{"formula": "HfSiO4", "sg": "P2", "case": "-1.5% uniaxial strain along [010]", "xc": "GGA-PBE", "effective mass of electrons [m0]": 0.58}
{"formula": "tetragonal PbTiO3", "sg": "P4mm", "case": "+3% biaxial strain in the (001) plane, other dimensions held", "xc": "DFT-LDA", "strain energy E_s [meV/atom]": 24.16, "direction-averaged in-plane stress σ_ip (positive for tension) [GPa]": 9.834}
{"formula": "AgCuAl2", "sg": "P-6m2", "case": "-1% biaxial strain in the (0001) plane", "xc": "GGA-PBE", "remark": "doubtful", "strain energy E_s [meV/atom]": 1.927}
{"formula": "CsLiTa2O6", "sg": "Pmm2, no. 25", "xc": "r²SCAN+rVV10", "theoretical bandgap energy [eV]": 3.28}
{"formula": "rock-salt AgCl", "sg": "Fm-3m, no. 225", "case": "under an applied pressure of 1 GPa", "xc": "GFN1-xTB (tight binding)", "theoretical bandgap energy [eV]": 1.86, "expt.": "AgCl (NaCl-type, Fm-3m) at ambient pressure: band gap 3.25 eV (single crystal, indirect, optical absorption)"}
{"formula": "HfSnS4", "sg": "Cmmm, no. 65", "case": "-2.4% (001) biaxial strain", "xc": "GGA-PBEsol", "density of states N(E) averaged over approximately E_F ± 0.2 eV [states/eV per atom]": 0.098, "strain energy E_s [meV/atom]": 10.81, "direction-averaged in-plane stress σ_ip (positive for tension) [GPa]": -3.173}
{"formula": "fcc Fe", "sg": "Fm-3m", "xc": "MACE-MPA-0 (machine-learned potential)", "remark": "not the ground state", "arithmetic mean of the Voigt and Reuss shear moduli [GPa]": 75.58, "Hill-averaged Young's modulus [GPa]": 162.3, "c11 [GPa]": 113.7, "c12 [GPa]": 38.24, "c44 [GPa]": 120.0, "expt.": "Young's modulus 120 GPa (austenite (fcc), 1185 K, dynamic technique), C11 154 GPa (fcc, 1428 K), C12 122 GPa (fcc, 1428 K), C44 77 GPa (γ (fcc), single crystal, 1428 K, adiabatic, approximate); Fe (Im-3m): shear modulus 80 GPa (99.9+% purity)"}
{"formula": "SrAlSiH", "sg": "P3m1", "xc": "r²SCAN+rVV10", "mean atomic volume [A^3/atom]": 18.9}
{"formula": "MoWCr2N2", "sg": "P4mm, no. 99", "xc": "r²SCAN", "remark": "doubtful: it includes the strain energy of another functional's geometry", "formation energy from the elements [eV per atom]": -0.21}
{"formula": "Ta2W2MoN5", "sg": "C2, no. 5", "case": "under an applied pressure of 4 GPa", "xc": "GGA-PBEsol", "longest N–neighbour distance in the first coordination sphere [angstrom]": 2.211, "ΔV/V [%]": -1.017}
{"formula": "MnFePtNi5", "sg": "Immm, no. 71", "xc": "GGA-PBEsol", "density of states N(E) averaged over approximately E_F ± 0.4 eV [states/eV per atom]": 0.851, "spin polarization P close to the Fermi level [%]": -18.19, "maximum site-projected spin moment [Bohr magnetons]": 3.286, "ΔE relative to the Amm2 configuration [meV/atom]": 0.300}
{"formula": "In3AlP2As2", "sg": "Pm, no. 6", "xc": "PET-OMat-S (machine-learned potential)", "mean atomic volume [A^3/atom]": 26.4}
{"formula": "GeS", "case": "two-dimensional crystal, in-plane strain: -1.2%, biaxial", "xc": "HSE06@PBE", "E_vac − E_CBM [eV]": 2.92}
{"formula": "ScInAl2O6", "sg": "R3, no. 146", "case": "+2% (11-20) biaxial strain, out-of-plane dimension fixed", "xc": "GGA-PBE", "theoretical minimum direct energy gap [eV]": 3.518}
{"formula": "Bi2RuFeO6", "sg": "C2/m", "xc": "r²SCAN", "magnetic moment per atom [Bohr magnetons per atom]": 0.59}
{"formula": "Pb2TiSnO6", "sg": "Fm-3m", "xc": "PBE0", "theoretical minimum direct energy gap [eV]": 4.890}
{"formula": "Sr2ZrHfO6", "sg": "P4/mbm, no. 127", "xc": "GGA-PBE", "mean atomic volume [A^3/atom]": 14.1}
{"formula": "WMo3S8", "sg": "Pmm2, no. 25", "xc": "optB88-vdW", "remark": "doubtful", "effective mass of electrons [m0]": 0.73}
{"formula": "CdZn3S4", "sg": "Amm2, no. 38", "xc": "r²SCAN", "theoretical minimum direct energy gap [eV]": 2.089, "expt.": "Cd0.25Zn0.75S (alloy, P63mc): band gap 3.2 eV (film, optical absorption)"}
{"formula": "B3 AlSb", "case": "+2% (111) biaxial strain", "xc": "GGA-PBEsol", "unit cell dimension a [angstrom]": 6.229, "crystallographic density D_x [g/cm^3]": 4.091, "average nearest-neighbor distance [angstrom]": 2.674, "minimum first-shell coordination distance d_min of Sb [angstrom]": 2.674, "longest Sb–neighbour distance in the first coordination sphere [angstrom]": 2.705, "perpendicular strain ε_⊥ along the (111) normal [%]": -1.101, "expt.": "unstrained AlSb (cubic, F-43m): density 4.26 g/cm³ (298 K); unstrained AlSb (zincblende, F-43m): a = 6.14 Å (298 K)"}
{"formula": "Pb2SSe", "sg": "R3m", "xc": "GGA-PBE", "effective mass of electrons [m0]": 0.50}
{"formula": "In4GaP5", "sg": "Imm2, no. 44", "case": "uniaxially strained by -1.5% along [001]", "xc": "GGA-PBE", "theoretical minimum direct energy gap [eV]": 0.504, "expt.": "unstrained Ga0.2In0.8P (alloy, F-43m): band gap 1.54 eV (single crystal, 300 K, direct, absorption)"}
{"formula": "MgCl2", "sg": "P4_2/mnm, no. 136", "xc": "r²SCAN", "crystallographic density D_x [g/cm^3]": 2.429, "average nearest-neighbor distance [angstrom]": 2.482, "unit cell dimension a [angstrom]": 5.929, "c-axis length [angstrom]": 3.703, "average distance from the Mg site to its 6 nearest neighbors [angstrom]": 2.501, "expt.": "MgCl2 (R-3m): density 2.325 g/cm³ (298 K)"}
{"formula": "Zr2N2O", "sg": "P21/m", "case": "+1.5% biaxial strain in the (001) plane", "xc": "PBE0@PBE", "theoretical bandgap energy [eV]": 2.92}